Q: What does HSE06 give for Ge<sub>2</sub>Te<sub>3</sub> [P-1] (carriers: electrons)?
A: The electron mass in HSE06, in the lightest direction is 0.28 mₑ, the electron mass in HSE06, in the heaviest direction is 1.24 mₑ, the assured density-of-states mass of the electrons in HSE06 is 0.93 mₑ, the complexity factor of the electrons in HSE06 is 2.4, the assured complexity factor of the electrons in HSE06 is 2.4 and the least vertical distance from the electrons' band to the next, near its edge, in HSE06 is 0.47 eV.

Task: estimate the r2SCAN+rVV10 result for Ti<sub>3</sub>NbC<sub>4</sub> [R-3m].
Answer: energy of formation -0.94 eV/atom

Q: What does HSE06, on the structure from r2SCAN+U, of the electrons alone, at long wavelengths give for AlTi<sub>2</sub>O<sub>5</sub> [Cmcm]?
A: The birefringence is 8.242 and the refractive index is 6.229.

Q: What does r2SCAN+U give for KCu<sub>2</sub>Mg<sub>2</sub>V<sub>3</sub>O<sub>12</sub> [C2/c]?
A: The density is 3.78 g/cm³ and the energy above competing phases is 13 meV/atom.

Task: estimate the r2SCAN+rVV10 result for ordered Mg<sub>0.125</sub>Zn<sub>0.875</sub>O [P3m1] (remark: without LO-TO splitting).
Answer: top optical phonon 563 cm-1

Task: estimate the GGA-PBEsol result for orthorhombic perovskite CaCrO<sub>3</sub>.
Answer: largest atomic moment 1.35 μB, magnetisation 0.00 T, size of the spin polarisation at Fermi level 0.00 % and lead of parallel spins over the best other order -73 meV per magnetic atom
As measured, it has an ordered moment of 1.38 μB (orthorhombic GdFeO3-type perovskite, powder, for Cr, 1.8 K, zero-field muon spin rotation).

Q: What does AMSET without the carriers' screening of phonons (r2SCAN's bands fitted to HSE06's, with spin-orbit coupling) give for La<sub>4</sub>In<sub>4</sub>O<sub>11</sub> [P1]?
A: The mobility of electrons at 900 K by AMSET is 2 cm²/(V s), the peak power factor with electrons at 900 K by AMSET is 2.6 μW/(cm K²), the Seebeck coefficient with 10¹⁹ electrons per cm³ at 900 K by AMSET is -462 μV/K, the peak figure of merit with electrons at 900 K for an assumed lattice is 0.21, the mobility of electrons at 900 K by AMSET along the second-best axis is 1 cm²/(V s) and the rate at which polar phonons scatter electrons in the pure crystal at 900 K is 876.9 per ps.

Task: estimate the Boltzmann equation in r2SCAN result for AgCd2GaO4 [I-42m].
Answer: share of the lattice thermal conductivity that is tunnelling between modes at 300 K by the Boltzmann equation in r2SCAN 18.00 % and mean width of the phonons, as a share of their frequency, at 300 K by the Boltzmann equation in r2SCAN 6.70 %

Task: estimate the r²SCAN result for MgPt<sub>8</sub>(211) [I4/mmm].
Answer: work function 5.01 eV

Q: What does an optimally tuned hybrid (PBE-based, with a spin-orbit correction) give for Ag<sub>2</sub>CO<sub>3</sub> [P2<sub>1</sub>/m]?
A: The theoretical excess of the least direct gap over the band gap, by the optimally tuned hybrid is 0.79 eV.

Q: What does r²SCAN give for MnFe2 [Cmcm]?
A: The energy of formation is 0.16 eV/atom.

Q: What does r²SCAN give for SrZnMoF7 [P21/c]?
A: The energy of formation is -3.06 eV/atom.

Q: What does r2SCAN+rVV10 give for Tl<sub>2</sub>WO<sub>4</sub> [C2]?
A: The net moment is 0.00 μB/atom.

Task: estimate the r²SCAN result for the (10-11) surface of Ti2NbO6 [P-31m].
Answer: surface energy 0.90 J/m2

Q: What does r2SCAN+rVV10 give for La<sub>3</sub>GaO<sub>6</sub> [Cmc2<sub>1</sub>]?
A: The theoretical band gap is 4.40 eV.

Task: estimate the r2SCAN+rVV10 result for MgTiIn<sub>2</sub> [P4/mmm].
Answer: largest atomic moment 1.20 μB, magnetisation 0.00 T, size of the spin polarisation at Fermi level 0.00 % and lead of parallel spins over the best other order -50 meV per magnetic atom

Q: What does r²SCAN give for KTaO(P<sub>2</sub>O<sub>7</sub>) [P2<sub>1</sub>/c]?
A: The shear modulus is 22 GPa and the Young's modulus is 54 GPa.

Q: What does r²SCAN give for Sc<sub>4</sub>OsPt<sub>3</sub>(111) [P4/mmm]?
A: The surface energy is 1.75 J/m2.

Q: What does DD-RSH-CAM with spin-orbit coupling give for Ca3Ga3TaSi2O14 [P321]?
A: The theoretical band gap is 7.76 eV.

Task: estimate the r²SCAN result for Fe3Al2Ge [P-3m1].
Answer: net moment 0.00 μB/atom

Task: estimate the r2SCAN, from the optical spectrum result for UFe2Si2 [No. 139].
Answer: plasma energy of the free electrons 3.63 eV

Q: What does r²SCAN give for CrCo<sub>2</sub> [Cmcm]?
A: The bulk modulus is 143 GPa.

Task: estimate the HSE06 result for Cu<sub>2</sub>MgSnS<sub>4</sub> [I-42m].
Answer: theoretical least direct gap 1.51 eV and theoretical band gap with spin-orbit coupling 1.50 eV
Measurements on it find a band gap of 1.6 eV.

Q: What does r²SCAN give for ordered Hf<sub>0.5</sub>Zr<sub>0.5</sub>TiAs [I4mm]?
A: The shear modulus is 78 GPa and the Young's modulus is 198 GPa.

Q: What does r²SCAN give for CoPtSn<sub>4</sub> [P4/mmm]?
A: The bulk modulus is 106 GPa.

Task: estimate the linear response in PBEsol result for ScHf<sub>2</sub>N<sub>3</sub> [P-3m1].
Answer: electron-phonon coupling λ 0.52

Q: What does r²SCAN give for Sr<sub>2</sub>OSe(001) [Pmmn]?
A: The surface energy is 0.41 J/m2.

Task: estimate the phonons at Γ and the response to a field (r2SCAN+rVV10) result for Sr<sub>4</sub>As<sub>2</sub>O [I4/mmm].
Answer: static permittivity, as AMSET was given it 31.0 and polar phonon's effective energy 23 meV

Q: What does r²SCAN give for YAl<sub>2</sub>Ge<sub>2</sub> [P-3m1]?
A: The volume is 20.7 Å³/atom.
Experiment gives it a volume of 20.52 Å³/atom (diffraction).

Task: estimate the GGA-PBEsol result for Mg<sub>2</sub>In<sub>2</sub>Se<sub>5</sub> [P-3m1] (carriers: holes, per-atom: 0.1).
Answer: superconducting temperature with 0.1 holes per atom 4.2 K, superconducting temperature by anisotropic theory with 0.1 holes per atom 4.4 K, electron-phonon coupling λ with 0.1 holes per atom 1.14 and logarithmic mean energy of the phonons that couple with 0.1 holes per atom 4.4 meV

Q: What does r2SCAN+rVV10 give for Dy<sub>2</sub>Ti<sub>2</sub>O<sub>5</sub>S<sub>2</sub> [I4/mmm] (remark: 4f moments left out)?
A: The net moment is 0.00 μB/atom.

Q: What does HSE06 give for chalcopyrite MgSnP<sub>2</sub>?
A: The least vertical distance from the electrons' band to the next, near its edge, in HSE06, up to 5 eV is 0.07 eV.